{"compound": "lanthanum zirconium oxide pyrochlore", "system": "-1.6% uniaxial strain along [001]", "measured": "unstrained La2Zr2O7 (Fd-3m): volume = 14.26 Å³/atom (diffraction)", "method": "PBEsol", "mean atomic volume [Å3/atom]": 14.0}
{"compound": "VNbCN", "space_group": "Pmm2", "method": "LDA", "mean atomic volume [Å3/atom]": 11.2}
{"compound": "MnFeCo2Pt2Ni2", "space_group": "P4/mmm", "system": "+1.2% biaxial strain in the (001) plane", "method": "PBE", "mean atomic volume [Å3/atom]": 12.7}
{"compound": "ordered Sn0.4Ge0.2Si0.4", "space_group": "Imm2", "method": "PET-OMAD-S (machine-learned potential)", "mean atomic volume [Å3/atom]": 25.8}
{"compound": "zinc-blende ZnS", "space_group": "F-43m", "measured": "volume = 19.84 Å³/atom (diffraction)", "method": "PBE", "mean atomic volume [Å3/atom]": 20.2}
{"compound": "In4Se3S", "space_group": "P3m1", "method": "LDA", "mean atomic volume [Å3/atom]": 27.0}
{"compound": "Na2TaNbO6 (sodium tantalum niobium oxide)", "space_group": "R3", "method": "PBEsol", "mean atomic volume [Å3/atom]": 12.0}
{"compound": "Ti2Al3C4 (titanium aluminum carbide)", "space_group": "P6_3/mmc", "method": "r2SCAN", "mean atomic volume [Å3/atom]": 10.7}
{"compound": "intermetallic PtAu", "space_group": "R-3m", "method": "AM05", "mean atomic volume [Å3/atom]": 15.8}
{"compound": "TaNb5N6 (tantalum niobium nitride)", "space_group": "Pmm2", "system": "+2% uniaxial strain along [100]", "method": "MACE-MPA-0 (machine-learned potential)", "mean atomic volume [Å3/atom]": 11.0}
{"compound": "Sc4SeTe5", "space_group": "R-3m", "method": "optB88-vdW", "mean atomic volume [Å3/atom]": 29.3}
{"compound": "In3BP4", "space_group": "Pmmm", "method": "PBEsol", "mean atomic volume [Å3/atom]": 18.9}
{"compound": "Sr2ZrHfO6", "space_group": "Fm-3m", "method": "PBE", "mean atomic volume [Å3/atom]": 14.4}
{"compound": "ordered In0.75Al0.25N", "space_group": "Cm", "system": "+0.75% biaxial strain in the (001) plane", "method": "PBEsol", "mean atomic volume [Å3/atom]": 14.3}
{"compound": "B2 NiMn", "space_group": "Pm-3m", "system": "-1% biaxial strain in the (001) plane", "measured": "unstrained NiMn (Pm-3m): volume = 13.23 Å³/atom (diffraction)", "method": "PET-OMat-S (machine-learned potential)", "mean atomic volume [Å3/atom]": 12.3}
{"compound": "fluorite calcium difluoride", "system": "+1% biaxial strain in the (001) plane", "measured": "unstrained CaF2 (Fm-3m): volume = 13.59 Å³/atom (298 K, diffraction)", "method": "PBE", "mean atomic volume [Å3/atom]": 14.2}
{"compound": "ruthenia (RuO2)", "space_group": "P4_2/mnm", "system": "+2.4% biaxial strain in the (001) plane", "measured": "unstrained RuO2 (P42/mnm): volume = 10.46 Å³/atom (diffraction)", "method": "MACE-MPA-0 (machine-learned potential)", "mean atomic volume [Å3/atom]": 11.2}
{"compound": "HfSn3O8 (hafnium tin oxide)", "space_group": "P-4m2", "system": "at 8 GPa", "method": "PET-OMat-S (machine-learned potential)", "mean atomic volume [Å3/atom]": 11.2}
{"compound": "Pd5TlAs (palladium thallium arsenide)", "space_group": "P4/mmm", "method": "PBEsol", "mean atomic volume [Å3/atom]": 16.1}
{"compound": "Zn6SeS2Te3", "space_group": "P31m", "system": "-0.8% biaxial strain in the (0001) plane", "method": "PET-OMat-S (machine-learned potential)", "mean atomic volume [Å3/atom]": 25.1}
{"compound": "YNbO4", "space_group": "P2/c", "measured": "YNbO4 (C2/c): volume = 12.36 Å³/atom (diffraction)", "method": "PBEsol", "mean atomic volume [Å3/atom]": 12.0}
{"compound": "B2NSb", "space_group": "P3m1", "system": "+1% biaxial strain in the (0001) plane", "method": "SevenNet-0 (machine-learned potential)", "remark": "doubtful: it relaxed to a cell whose proportions differ from the given one's by over 8%", "mean atomic volume [Å3/atom]": 11.4}
{"compound": "intermetallic La2PtAuAl6", "space_group": "Cm", "system": "at 2 GPa", "method": "PBE", "mean atomic volume [Å3/atom]": 20.4}
{"compound": "ordered Sc0.5In0.5N", "space_group": "P3m1", "system": "-1% biaxial strain in the (0001) plane", "method": "PET-OMAD-S (machine-learned potential)", "mean atomic volume [Å3/atom]": 14.6}
{"compound": "Na2TiF6", "space_group": "P-3m1", "method": "PBE", "mean atomic volume [Å3/atom]": 13.3}
{"compound": "cobalt monotelluride (CoTe)", "space_group": "P6_3/mmc", "method": "PBE", "mean atomic volume [Å3/atom]": 17.8}
{"compound": "LiH2OCl", "space_group": "Cmcm", "measured": "volume = 11.10 Å³/atom (diffraction)", "method": "PET-OMat-S (machine-learned potential)", "mean atomic volume [Å3/atom]": 11.3}
{"compound": "SrAl2GeO6", "space_group": "P4/mmm", "system": "at 2 GPa", "method": "LDA+SOC", "mean atomic volume [Å3/atom]": 9.9}
{"compound": "scandium orthotantalate (ScTaO4)", "space_group": "P-4m2", "method": "PBEsol", "mean atomic volume [Å3/atom]": 10.4}
{"compound": "Tl2Ge2Cl3Br3", "space_group": "P-4m2", "method": "PET-OMat-S (machine-learned potential)", "mean atomic volume [Å3/atom]": 31.7}
{"compound": "GaN5O14", "space_group": "I-4", "system": "+3% biaxial strain in the (001) plane", "measured": "unstrained GaN5O14 (C2): volume = 12.78 Å³/atom (173 K, diffraction)", "method": "rev-vdW-DF2", "mean atomic volume [Å3/atom]": 12.9}
{"compound": "Cs2PbSnBr6 (cesium lead tin bromide)", "space_group": "P4/mmm", "method": "PBE", "mean atomic volume [Å3/atom]": 42.4}